Calculated properties

formula & symmetry & case & method & remark & result & observed \\
\hline
CaCoIn2 & Cmcm & - & DFT (r2SCAN) & - & largest atomic moment 1.61 μB; magnetisation 0.00 T; size of the spin polarisation at Fermi level 0.0 %; lead of parallel spins over the best other order -14 meV per magnetic atom & - \\
GaBr3 & I222 & - & DFT (r2SCAN) & - & electronic permittivity 3.25 & - \\
CoIn2 & Fddd & - & DFT (r2SCAN) & the magnetic order is undecided & net moment 0.00 μB/atom & - \\
Li2MnF4 & Pc & - & DFT-PBE & - & volume 14.3 Å³/atom & - \\
RbNbO3 & P4mm & - & DFT (r2SCAN) & - & volume 16.2 Å³/atom & RbNbO3 (P-1): volume = 17.27 Å³/atom (diffraction) \\
Ge2H3ICl2 & P1 & - & rev-vdW-DF2 & - & density 3.14 g/cm³; energy above competing phases 109 meV/atom & - \\
Cr2SiB2 & Pmmn & spin-paired calculation & DFT (r2SCAN) & - & energy of formation -0.28 eV/atom & - \\
TiTaWO6 & P1 & - & r2SCAN+U & - & volume 11.1 Å³/atom & - \\
Cs2CuAuSe6 & C2 & - & DFT (r2SCAN) & - & volume 31.4 Å³/atom & - \\
FeO2 & P2/c & - & r2SCAN+U & - & net moment 0.00 μB/atom & - \\
CsNaTe & P63/mmc & - & hybrid DFT (HSE06) & - & calculated band gap 2.67 eV & - \\
Cu3PS4 & P-43m & - & r2SCANh & - & volume 23.1 Å³/atom & Cu3PS4 (Pmn21): volume = 17.52 Å³/atom (diffraction) \\
LiGaS2 & Pna21 & - & r2SCAN+rVV10 & - & volume 19.8 Å³/atom & volume = 20.01 Å³/atom (diffraction) \\
KCrOF2 & P4/mmm & - & DFT-PBE & - & largest atomic moment 2.36 μB; magnetisation 0.53 T; size of the spin polarisation at Fermi level 100 %; lead of parallel spins over the best other order 75 meV per magnetic atom & - \\
Sr3LaMnCrO8 & Amm2 & - & r2SCAN+U & - & net moment 0.00 μB/atom & - \\
ZrTc2Sn & Fm-3m & - & DFT (r2SCAN) & - & net moment 0.43 μB/atom & - \\